First-principles data

SnSiO4 in P21 / B3LYP / theoretical electronic band gap 5.20 eV
CdZnSSe in P-6m2, using the PbZnSSe cell parameters / HSE06 / theoretical electronic band gap 0.34 eV [experiment: Cd0.5Zn0.5S0.5Se0.5 (wurtzite, P63mc): band gap 2.43 eV (film, 300 K, optical transmission)]
Ruddlesden-Popper Sr2TiO4 in I4/mmm, (100) biaxial strain, ε = -0.75% / LDA / theoretical electronic band gap 1.97 eV [experiment: unstrained Sr2TiO4 (I4/mmm): band gap 3.5 eV (powder, UV-Vis against BaSO4)]
Cd3SeTe2 in I-4m2, biaxially strained by +1.6% in the (001) plane, cell otherwise fixed / PBE0@PBE (remark: doubtful: the k-mesh, or the interpolation on it, may be too coarse) / theoretical electronic band gap 1.87 eV
Hf3Ti2MoN6 in Pm / optB88-vdW / theoretical electronic band gap 0.00 eV
W2SSeTe2 in P3m1 / r2SCAN+rVV10 / theoretical electronic band gap 0.79 eV
HfTiSSe3 in P3m1, [11-20] axis strained uniaxially by +1.5% / vdW-DF2 / theoretical electronic band gap 0.00 eV
Pb2HfZrO6 in P4/mmm / HSE06@PBE / theoretical electronic band gap 3.50 eV
BaSrMg4Sb4 in P-3m1, using the BaSrMg4Bi4 cell parameters / HSE06@PBE / theoretical electronic band gap 1.46 eV
HfNb3 in P4/mmm / LDA / theoretical electronic band gap 0.00 eV
Ge3Si3N8 in C2, (010) biaxial strain, ε = +1.2% / PBE0@PBE / theoretical electronic band gap 4.81 eV
SiBr3 in C2/m, +3.38% [100]/[010] shear strain / rev-vdW-DF2 / theoretical electronic band gap 3.79 eV
WMoS2Se2 in P-6m2, (0001) biaxial strain, ε = +3.6% / LDA / theoretical electronic band gap 0.00 eV [experiment: WMoS2Se2 (alloy, P63/mmc): optical gap 1.74 eV (nanostructure, UV-Vis absorbance)]
inverse perovskite Ca3SnO / HSE06 / theoretical electronic band gap 0.47 eV
Sr2ZrHfO6 in I4/m / PBEsol / theoretical electronic band gap 3.86 eV
alpha-Si3N4, (0001) biaxial strain, ε = -2% / HSE06 / theoretical electronic band gap 6.48 eV [experiment: unstrained Si3N4 (P31c): optical gap 5.6 eV (powder, diffuse reflectance edge)]